Formula; Symmetry; System; Method; Volume [Å³/atom]; experiment
RbKSc2P2O; I4mm; -; r2SCAN; 22.9; -
Mg2Be3SSe4; R3m; -; HSE06; 19.8; -
C4H12Cl2CoN20; P4nc; -; HSE06; 10.8; volume 10.23 Å³/atom (153 K, diffraction)
ordered Cs0.5Rb1.5PdH4; P-4; pressure: 1 GPa; SCAN; 20.3; -
Ti2NbTe4; C2/m; -; PET-OMat-S (machine-learned potential); 24.4; -
InAl5PAs5; Pmm2; -; GFN1-xTB (tight binding); 22.2; -
CdSrPBr; R3m; -; HSE06; 30.4; -
ordered MgCu2Si0.5Ge0.5S3Se; Cm; pressure: 15 GPa; PBEsol; 16.2; -
ordered Mg0.5Hg0.5Te; Amm2; -; PBEsol; 33.9; -
U2Hf; P6/mmm; -; HSE06; 20.4; -
ordered SnS0.5Se0.5; Pmn21; -; r2SCAN+rVV10; 25.9; -
CuPtNi2Al2; Amm2; under uniaxial strain of -0.8% in the [001] direction; PBEsol; 12.4; -
MgLuPd4In2; R-3m; under uniaxial strain of -0.75% in the [0001] direction; PBEsol; 17.2; -
Zr5Si4; R-3m; +1.5% biaxial strain in the (0001) plane; PET-OMAD-S (machine-learned potential); 19.8; -
FeSeO; P21/c; at 20 GPa; HSE06; 10.9; -
Mn2Fe2Ni3; R3m; at 5 GPa; PBEsol; 10.1; -
Ca2Ga2O5; Ima2; -; PET-OMat-S (machine-learned potential); 12.5; -
CaHgSn; P63/mmc; -; SG4; 25.7; -
Y2AuCu; Pmc21; -; r2SCAN; 22.8; -
Zr3TaMo8; R3m; -; PBEsol; 17.5; -
KC2N2I; C2/m; under uniaxial strain of +1% in the [010] direction; HSE06; 27.0; -
RaSrSTe; R3m; -; PET-MAD-S 1.6 (machine-learned potential); 36.5; -
Ag2Zn2F7; C2/m; -; PBEsol; 15.7; -
Sn3SeTe2; P-3m1; under uniaxial strain of -1% in the [0001] direction; LAK; 32.8; -